First-principles data

Sn5Ge11 in Pmm2, #25, under biaxial strain of -0.75% in the (010) plane | PBEsol | calculated band gap 0.00 eV
AuIn4 in C2/m, #12, +0.8% strain applied along the [010] axis | r2SCAN+rVV10 | calculated band gap 0.00 eV
FeCoNi in Imm2, #44, +3% strain applied along the [010] axis | revTPSS | calculated band gap 0.00 eV
Ta2NbC3 in P-62c, #190, cell parameters taken from Ta2NbN3 | vdW-DF | calculated band gap 0.00 eV
Li2TaNbO6 in R3, #146 | GW (G₀W₀@PBE) | calculated band gap 5.04 eV
tetragonal scheelite NaO4I, external pressure of 6 GPa | HSE06@PBE | calculated band gap 3.81 eV
SnHfSi2O8 in P3m1, #156 | PBE | calculated band gap 2.96 eV
Cd2NF in R-3m, #166, +1% strain applied along the [0001] axis | WC | calculated band gap 0.00 eV; vs observed: unstrained Cd2NF (alloy, Fm-3m): optical gap = 2.48 eV (298 K, UV-vis diffuse reflectance)
HfZr3O8 in P-42m, #111 | r2SCAN+rVV10 | calculated band gap 4.66 eV
Cs2NaCoF6 in R-3m, #166 | r2SCAN+rVV10 (remark: doubtful: the cell may not be fully relaxed) | calculated band gap 0.93 eV
Ba2SrZr2SnO9 in P3m1, #156, under biaxial strain of +1% in the (0001) plane | PBE0@PBE | calculated band gap 6.39 eV
YTaBr7Cl in P1, #1, under biaxial strain of -1.2% in the (100) plane | HSE06 | calculated band gap 2.47 eV
Ag2ZnSiSe4 in C2, #5, C2-type ordering | HSE06 | calculated band gap 0.61 eV
RbNiCl3 in P63/mmc, +2% uniaxial strain along [0001] | PBEsol | calculated band gap 0.95 eV
B2 CoAl, +0.75% strain applied along the [001] axis | r2SCAN | calculated band gap 0.00 eV; vs observed: unstrained CoAl (Pm-3m): band gap = 0 eV (metallic, no gap)
In2Al2S5O in C2, +1% uniaxial strain along [100] | HSE06@PBE | calculated band gap 1.68 eV